compound & symmetry & case & theory & remark & result & observed \\
\hline
NbAlCr$_2$Se$_6$ & R3 & (0001)-plane biaxial strain: +0.75% & HSE06 & - & magnetic moment 0.40 μ_B/atom & - \\
TiMoSe4 & P-6m2 & +0.75% shear strain between [0001] and [11-20] & PBE+D3(BJ) & doubtful & average DOS within approximately ±0.2 eV of the Fermi level 0.229 states/eV per atom & - \\
beta-Y2Si2O7 & C2/m & +0.8% biaxial strain in the (100) plane & PBE & - & a 6.879 Å; lattice parameter b 9.136 Å; c 4.820 Å; mass density 3.884 g/cm³; avg. NN distance r$_{NN}$ 1.760 Å; shortest Y–neighbor distance in the first coordination shell 2.262 Å & Y2Si2O7 (C2/m): a = 6.873, b = 8.97, c = 4.718 Å (298 K, on the paper's own axes); unstrained Y2Si2O7 (β, C2/m): density = 4.02 g/cm³ (theoretical (X-ray) density) \\
GdNi$_4$C & P6/mmm, no. 191 & - & PBE+U & - & largest atomic spin magnetic moment 6.920 μB & - \\